Computed values

Task: estimate the r2SCAN+rVV10 result for rhombohedral Sn2SiC in R3m, rhombohedral (under 6 GPa).
Answer: DOS near EF (about ±0.2 eV) 0.365 states/eV per atom and avg. Fermi velocity vF 8.064 10⁵ m/s

Experimentally, KCrF3 (C2/m) has an ordered moment of 3.34 μB (for Cr, at 10 K, by neutron diffraction, on a polycrystal).
Task: estimate the PBEsol result for cubic potassium chromium trifluoride.
Answer: DOS near EF (about ±0.2 eV) 0.183 states/eV per atom, spin polarisation of the electronic states near the Fermi level 100 % and largest local magnetic moment (spin contribution) 3.695 μ_B

Task: estimate the PBEsol result for CoFe in P-6m2.
Answer: DOS near EF (about ±0.2 eV) 1.737 states/eV per atom, avg. Fermi velocity vF 2.546 10⁵ m/s, Voigt–Reuss–Hill shear modulus 156.6 GPa, VRH Young's modulus 401.5 GPa, elastic stiffness coefficient c11 548.3 GPa and elastic stiffness coefficient c12 192.0 GPa

Q: What does LDA (VWN) give for NbNiCo2 in P4/mmm?
A: The DOS near EF (about ±0.2 eV) is 0.787 states/eV per atom, the avg. Fermi velocity vF is 2.261 10⁵ m/s, the spin polarisation of the electronic states near the Fermi level is -36.21 % and the largest local magnetic moment (spin contribution) is 0.326 μ_B.

Q: What does r²SCAN give for trigonal ordered Hf1.5Ti1.5C2 in P3m1, trigonal (under 12 GPa)?
A: The DOS near EF (about ±0.2 eV) is 0.361 states/eV per atom.

Task: estimate the TPSS result for trigonal intermetallic Ti2TaW3 in P3m1, trigonal (biaxially strained by +0.8% in the (0001) plane).
Answer: DOS near EF (about ±0.2 eV) 1.074 states/eV per atom

Task: estimate the rVV10 result for rhombohedral SnInPBr in R3m, rhombohedral.
Answer: DOS near EF (about ±0.2 eV) 0.459 states/eV per atom and avg. Fermi velocity vF 4.928 10⁵ m/s

Q: What does PBE+rVV10L give for orthorhombic intermetallic Ta2Ru3Al3 in Pmmm, orthorhombic (with the lattice vectors of Ta2Ru3Co3)?
A: The DOS near EF (about ±0.2 eV) is 0.701 states/eV per atom.

Task: estimate the rev-vdW-DF2 result for trigonal SiGe2C in P3m1, trigonal.
Answer: DOS near EF (about ±0.2 eV) 0.340 states/eV per atom and avg. Fermi velocity vF 7.351 10⁵ m/s

Task: estimate the LDA result for hcp Tm in P63/mmc (-3% biaxial strain in the (0001) plane) (remark: doubtful: the result may have an error that comes from the set-up or the analysis).
Answer: DOS near EF (about ±0.2 eV) 10.01 states/eV per atom, avg. Fermi velocity vF 0.388 10⁵ m/s and spin polarisation of the electronic states near the Fermi level -92.31 %

Q: What does PBEsol give for orthorhombic ordered Zr0.5Ti0.5Si in Pmc21, orthorhombic (biaxially strained by +1.2% in the (001) plane)?
A: The DOS near EF (about ±0.2 eV) is 0.297 states/eV per atom, the energy difference ΔE with respect to the unstrained lattice is 3.879 meV/atom and the mean biaxial stress (tension positive) is 3.280 GPa.

Q: What does PBE give for tetragonal cobalt zirconium phosphide CoZrP2 in P4/nmm, tetragonal (uniaxial strain ∥ [001]: +3%, transverse dimensions constant)?
A: The DOS near EF (about ±0.2 eV) is 0.633 states/eV per atom, the energy difference ΔE with respect to the unstrained lattice is 10.22 meV/atom and the σ_uniaxial (tensile > 0) is 7.423 GPa.

Task: estimate the PBEsol result for orthorhombic GaInNSb in Pmm2, orthorhombic (remark: doubtful).
Answer: DOS near EF (about ±0.2 eV) 0.275 states/eV per atom

Q: What does PBEsol give for Zr2WTaSi4 in Pm?
A: The DOS near EF (about ±0.2 eV) is 0.589 states/eV per atom.

Task: estimate the r2SCAN+rVV10 result for trigonal gold chromium sulfide AuCrS2 in P-3m1, trigonal (with the lattice vectors of AuCrSe2).
Answer: DOS near EF (about ±0.2 eV) 0.171 states/eV per atom, avg. Fermi velocity vF 3.352 10⁵ m/s, spin polarisation of the electronic states near the Fermi level 56.97 % and largest local magnetic moment (spin contribution) 3.350 μ_B

Q: What does AM05 give for rock-salt titanium nitride in Fm-3m, cubic?
A: The DOS near EF (about ±0.2 eV) is 0.398 states/eV per atom and the avg. Fermi velocity vF is 7.426 10⁵ m/s.

Q: What does WC give for NaCd in Pmmn (-1.2% uniaxial strain along [100])?
A: The DOS near EF (about ±0.2 eV) is 0.385 states/eV per atom, the energy difference ΔE with respect to the unstrained lattice is 0.815 meV/atom and the σ_uniaxial (tensile > 0) is -0.731 GPa.

Task: estimate the WC result for orthorhombic ordered W0.5Mo0.5CoAl2 in Pmm2, orthorhombic (remark: not the ground state).
Answer: DOS near EF (about ±0.2 eV) 0.812 states/eV per atom, spin polarisation of the electronic states near the Fermi level 6.08 % and largest local magnetic moment (spin contribution) 0.856 μ_B

Experiment gives Ni (Fm-3m) a shear modulus of 76 GPa (typical value), a Young's modulus of 207 GPa (bulk) and a C11 of 250.8 GPa (fcc, single crystal, 300 K).
Task: estimate the LDA result for face-centered cubic nickel.
Answer: DOS near EF (about ±0.2 eV) 1.630 states/eV per atom, avg. Fermi velocity vF 2.924 10⁵ m/s, spin polarisation of the electronic states near the Fermi level -78.52 %, Voigt–Reuss–Hill shear modulus 120.1 GPa, VRH Young's modulus 313.1 GPa and elastic stiffness coefficient c11 363.4 GPa

Q: What does PBE give for orthorhombic intermetallic Pd2Pt in Cmcm, orthorhombic (under 8 GPa)?
A: The DOS near EF (about ±0.2 eV) is 1.776 states/eV per atom.

Task: estimate the SCAN result for cubic cobalt titanium fluoride CoTiF6 in Fm-3m, cubic (remark: not the ground state; doubtful: the cell's symmetry or starting geometry may have kept it from a lower structure).
Answer: DOS near EF (about ±0.2 eV) 0.876 states/eV per atom and spin polarisation of the electronic states near the Fermi level -100 %

Task: estimate the optB88-vdW result for tetragonal In2Ag2PF in P4mm, tetragonal (under 10 GPa).
Answer: DOS near EF (about ±0.2 eV) 0.268 states/eV per atom

Task: estimate the PBE+rVV10L result for hexagonal intermetallic LaFe3Sn2 in P6/mmm, hexagonal (with the lattice vectors of LaRu3Sn2).
Answer: DOS near EF (about ±0.2 eV) 1.018 states/eV per atom, spin polarisation of the electronic states near the Fermi level -19.12 % and largest local magnetic moment (spin contribution) 2.433 μ_B

As measured, Fe3Pt (Pm-3m) has an ordered moment of 2.7 μB (for Fe).
Q: What does WC give for L12 Fe3Pt in Pm-3m, cubic?
A: The DOS near EF (about ±0.2 eV) is 1.148 states/eV per atom, the avg. Fermi velocity vF is 3.083 10⁵ m/s, the spin polarisation of the electronic states near the Fermi level is -54.54 % and the largest local magnetic moment (spin contribution) is 2.736 μ_B.